Calculations on Zn$_5$O$_2$(AsO$_4$)$_2$ in P$\bar{1}$ with r2SCAN+U yield a net moment of 0.00 μB/atom.
With PBEsol, we obtain for InTiN$_2$ in R$\bar{3}$m a shear modulus of 103 GPa and a Young's modulus of 265 GPa.
With Boltzmann transport at a constant relaxation time (r2SCAN's bands fitted to HSE06's, with spin-orbit coupling), we obtain for wurtzite-derived Zn$_3$MoN$_4$ (temperature: 900, bands: hse06, doping: 19) a Seebeck coefficient with 10¹⁹ electrons per cm³ at 900 K from the bands alone of -611 μV/K, a conductivity mass with 10¹⁹ electrons per cm³ at 900 K of 3.11 mₑ, a complexity factor with 10¹⁹ electrons per cm³ at 900 K of 1.4, a peak power factor with electrons at 900 K for 10 fs of 39.2 μW/(cm K²), a peak power factor with electrons at 900 K for 10 fs along the best axis of 79.5 μW/(cm K²) and a ratio of the best axis's peak power factor with electrons at 900 K to the worst axis's at that doping of 4.5.
With r2SCAN+rVV10, we obtain for La2B4O9 in P-1 a volume of 10.2 Å³/atom.
Calculations on the WRh$_3$ (30$\bar{3}$1) surface in P6$_3$/mmc with r2SCAN yield a work function of 4.90 eV.
Calculations on K3Ta(O2)4 in I-42m with at 1064 nm, r2SCAN carried to HSE06's gap by Miller's rule yield a largest d for like polarisations at 1064 nm of 0.33 pm/V, a powder's d at 1064 nm of 0.24 pm/V and a phase-matched d²/n³ at 1064 nm of 0.01 pm²/V².
With r2SCAN, we obtain for Cd2Si2AsP3 in C2 a lattice thermal conductivity in its best direction at 300 K by the Boltzmann equation in r2SCAN of 10.55 W/(m K).
With Boltzmann equation in r2SCAN+U, we obtain for MgMo$_2$O$_4$ in Fd$\bar{3}$m a share of the lattice thermal conductivity that is tunnelling between modes at 300 K by the Boltzmann equation in r2SCAN+U of 1.59 % and a mean width of the phonons, as a share of their frequency, at 300 K by the Boltzmann equation in r2SCAN+U of 0.50 %.
With r2SCAN, we obtain for Tm$_2$Au$_2$In in P4/mbm an energy of formation of -0.94 eV/atom.
With r2SCAN, we obtain for Hf2ZrN in Cmmm a net moment of 0.00 μB/atom.
With HISS, we obtain for Ag$_2$CuAsS$_4$ in Pmn2$_1$ a calculated band gap by HISS of 1.70 eV and a calculated excess of the least direct gap over the band gap by HISS of 0.00 eV.
Calculations on LiSr$_4$CuO$_4$(CO$_3$)$_2$ in I$\bar{4}$2m with r2SCAN+rVV10 yield a net moment of 0.00 μB/atom.
With Boltzmann equation in r2SCAN, we obtain for brownmillerite Sr2In2O5 in Ima2 a share of the lattice thermal conductivity that is tunnelling between modes at 300 K by the Boltzmann equation in r2SCAN of 18.57 %, a ratio of the best direction's lattice thermal conductivity to the worst's at 300 K by the Boltzmann equation in r2SCAN of 1.10, a lattice thermal conductivity in its worst direction at 300 K by the Boltzmann equation in r2SCAN of 2.37 W/(m K), a mean width of the phonons, as a share of their frequency, at 300 K by the Boltzmann equation in r2SCAN of 4.06 % and a mean lattice thermal conductivity in r2SCAN at 300 K of 2.49 W/(m K).
Calculations on Nb$_3$SiN in Cmcm with r2SCAN yield an energy of formation of -0.93 eV/atom.
With r2SCAN, we obtain for Co3Sn7 in Im-3m (temperature: 300) a share of the heat-carrying phonons' scattering that is by four-phonon collisions at 300 K by the Boltzmann equation in r2SCAN of 6.9 % and a free path beyond which half of the heat is carried at 300 K by the Boltzmann equation in r2SCAN of 24.7 nm.
Calculations on CaMgAl$_4$ in F$\bar{4}$3m with r2SCAN yield a phonon-limited resistivity at 300 K of 11.7 μΩ cm.
Calculations on VFe6Ge in R-3m with r2SCAN yield a volume of 12.1 Å³/atom.
With r2SCAN with the coupling to phonons, we obtain for Sc4ZrN5 in I4/m a Sommerfeld coefficient γ in r2SCAN of 4.18 mJ/(mol K²).
With strained cells' levels (r2SCAN, without spin-orbit coupling), we obtain for MgCd$_2$Se$_3$ in Cmc2$_1$ (temperature: 600, bands: hse06, carriers: electrons, doping: 19) an electrons' deformation potential of 3.7 eV.
Calculations on the (102) surface of LaCoNiAs2 in I-4m2 with r2SCAN yield a surface energy of 0.95 J/m2.
Calculations on TlCuHfS$_3$ in Cmcm with r2SCAN yield an energy of formation of -1.18 eV/atom.
With isotropic Eliashberg theory in PBEsol, we obtain for TiNbB$_2$ in Amm2 a superconducting temperature by isotropic Eliashberg theory of 0.0 K.
With HSE06+D3, we obtain for ordered Bi$_2$Te$_{2.5}$S$_{0.5}$ in R$\bar{3}$m a net moment of 0.00 μB/atom.
With r2SCAN, we obtain for MoCr5 in Cmmm a bulk modulus of 127 GPa.
Calculations on ilmenite-type ZnSiO$_3$ in R$\bar{3}$ with a fit to the RPA's screening (on r2SCAN's bands) yield an inverse range of the screening of 1.54 Å⁻¹.
Calculations on NiAs-type CuSn with r2SCAN yield a volume of 18.6 Å³/atom. In the lab, it shows a volume of 19.33 Å³/atom (diffraction).
Calculations on ordered Mg$_{0.25}$Cd$_{0.25}$Zn$_{0.5}$S in I$\bar{4}$2m with HSE06 yield a calculated least direct gap of 3.21 eV.
Calculations on LiPrAs in P4/nmm with r2SCAN yield an energy of formation of -1.19 eV/atom.
With r2SCAN, we obtain for LiCd$_2$InSe$_4$ in Cm (temperature: 300, carriers: holes, doping: 19) a ratio of the best axis's peak power factor with holes at 300 K by AMSET to the worst axis's at that doping of 1.8, a peak figure of merit with holes at 300 K for an assumed lattice of 0.27, a holes' deformation potential of 1.5 eV, an electronic permittivity, as AMSET was given it of 5.8 and a static permittivity, as AMSET was given it of 9.5.
Calculations on Y$_3$Pd$_2$In$_3$ in P$\bar{6}$2m with r2SCAN yield a density of 7.32 g/cm³, an energy above competing phases of 26 meV/atom, a cohesive energy of 4.29 eV/atom and a states at Fermi level of 0.53 per eV per atom.
With r2SCAN, we obtain for the Zr$_{12}$Tl$_3$Sn (112) surface in Pmmm a surface energy of 1.65 J/m2.
Calculations on NiSeO$_4$ in Cmcm (temperature: 300, mass of: Se, mass: 32.1) with Boltzmann equation in r2SCAN+U, with Se's mass set to 32.1 yield a mean width of the phonons, as a share of their frequency, at 300 K by the Boltzmann equation in r2SCAN+U, with one element's mass changed of 1.50 %, a share of the lattice thermal conductivity that is tunnelling between modes at 300 K by the Boltzmann equation in r2SCAN+U, with one element's mass changed of 2.00 %, a share of the heat-carrying phonons' scattering that is by four-phonon collisions at 300 K by the Boltzmann equation in r2SCAN+U, with one element's mass changed of 5.0 % and a free path beyond which half of the heat is carried at 300 K by the Boltzmann equation in r2SCAN+U, with one element's mass changed of 35.3 nm.